Li2ClF (P4/mmm), (110) surface, 7.2 Å film by HSE06@PBE (remark: doubtful: the cells may differ in a second way, such as a distortion that only some of them made, so their differences needn't come from the stated change) -> calculated energy gap 7.68 eV
rhombohedral ordered Ba0.5Sr0.5F2 (R-3m) by revPBE (remark: doubtful: it includes the strain energy of another functional's geometry) -> formation energy from the elements -3.75 eV per atom
tetragonal WO3 (100) surface (P4/ncc), 10.5-Å-thick slab by PBEsol -> surface formation energy 0.95 J/m2
monoclinic AgIn (Pm) by r2SCAN -> unit cell dimension a 5.472 Å, lattice parameter b 4.698 Å, unit cell dimension c 8.405 Å, mass density 8.825 g cm⁻³, average nearest-neighbor distance ⟨d_NN⟩ 2.884 Å, interaxial angle β in the conventional cell 104.2 °
Sc2InAlN4 (R-3m), neutral Sc vacancy, 32-atom cell, from the pure elements by SevenNet-l3i5+D3(BJ) (machine-learned potential) -> ΔE_f 7.25 eV
Pt12Pd2Au (C2/m) by SevenNet-l3i5 (machine-learned potential) -> G_Hill 57.16 GPa, Young's modulus E in the Hill approximation 158.4 GPa, frequency of the highest optical mode at Γ in the computed cell 179.3 cm^-1, energy of mixing ΔE_mix (reference states: Pt4Pd and Pt4Au, both in space group R-3m) -13.51 meV per atom
In2Si2O7 (C2/m) by PBEsol -> volume 12.1 Å³/atom [experiment: volume 11.89 Å³/atom (300 K, diffraction)]
orthorhombic VNbSe4 (Cmmm) by MACE-MPA-0 (machine-learned potential) (remark: without LO-TO splitting) -> highest-frequency Γ mode without LO–TO splitting 217 cm^-1